cesium rubidium arsenide (CsRb₂As) (Fm-3m) by PBEsol (remark: without LO-TO splitting) -> highest Γ-point phonon frequency 86 cm⁻¹
Ca-Ag-In compound CaAg₂In (P4/mmm) by PBEsol (remark: without LO-TO splitting) -> highest Γ-point phonon frequency 201 cm⁻¹
Hg6S2SeTe3 (P3m1) by Stillinger-Weber (force field) (remark: without LO-TO splitting) -> highest Γ-point phonon frequency 325 cm⁻¹
Ir4Sb4Se3S (R3), on the lattice of Ir4Bi4Se3S by HSE06 (remark: without LO-TO splitting) -> highest Γ-point phonon frequency 319 cm⁻¹
Nb₂Ta₂AsN₃ (Pmm2), -0.8% (001) biaxial strain by MACE-MPA-0 (machine-learned potential) (remark: doubtful: it relaxed to a cell whose proportions differ from the given one's by over 8%; without LO-TO splitting) -> highest Γ-point phonon frequency 449 cm⁻¹
C₂H₆Zn (P2₁/c), at 1.5 gigapascals by HSE06+D3 (remark: without LO-TO splitting) -> highest Γ-point phonon frequency 3141 cm⁻¹
SiO₂ (C222₁) by PBEsol (remark: without LO-TO splitting) -> highest Γ-point phonon frequency 1234 cm⁻¹; vs lab value: SiO2 (rutile (stishovite), P42/mnm): highest zone-centre phonon 967 cm⁻¹ (Raman scattering)
Cu₂BeSiS₄ (I-42m) by r2SCAN (remark: without LO-TO splitting) -> highest Γ-point phonon frequency 569 cm⁻¹
La-Mg-Ga compound La₃Mg₂Ga (P-3m1), same cell size and shape as La₃In₂Ga by r2SCAN (remark: without LO-TO splitting) -> highest Γ-point phonon frequency 208 cm⁻¹
Zn₃Cd₄S₆Se (R3m) by HSE06 (remark: without LO-TO splitting) -> highest Γ-point phonon frequency 332 cm⁻¹
TiV₂SiC₄ (P3m1) by HSE06 (remark: without LO-TO splitting) -> highest Γ-point phonon frequency 773 cm⁻¹
lead tin telluride (Pb₄SnTe₅) (I4/mmm) by MACE-MPA-0 (machine-learned potential) (remark: without LO-TO splitting) -> highest Γ-point phonon frequency 130 cm⁻¹